Simulation summary

| Crystal | Space group | System | experiment | Functional | Volume per atom [A^3/atom] |
|---|---|---|---|---|---|
| orthorhombic AgCa₂SbSe₄ | No. 65 | - | - | r2SCAN+rVV10 | 24.8 |
| orthorhombic YTh₂SiN₅ | No. 68 | - | - | r²SCAN | 13.6 |
| cubic Mg₁₂ZrAl₁₆ | No. 217 | - | - | PBEsol | 19.1 |
| cubic ScCuGe | No. 216 | spin-paired calculation | - | r²SCAN | 17.2 |
| monoclinic Cs₂NiAs₂ | No. 14 | - | - | r²SCAN | 40.2 |
| hexagonal GdPdZn | No. 189 | - | - | PBE | 20.4 |
| Rb4Mn3F11 | Cmmm | - | - | r2SCAN+U | 16.6 |
| InSeI | P3m1 | - | InSeI (I41/a): volume = 36.45 Å³/atom (diffraction) | r2SCAN+rVV10 | 31.1 |
| tetragonal LiNpN₂ | No. 141 | - | - | r²SCAN | 13.0 |
| cubic CeRhAs | No. 216 | - | CeRhAs (Pnma): volume = 19.92 Å³/atom (diffraction) | r²SCAN | 21.5 |
| monoclinic LiAuI₄ | No. 14 | - | volume = 33.09 Å³/atom (diffraction) | rev-vdW-DF2 | 33.0 |
| monoclinic NaCo₃O₆ | No. 12 | - | - | r2SCAN+rVV10 | 11.0 |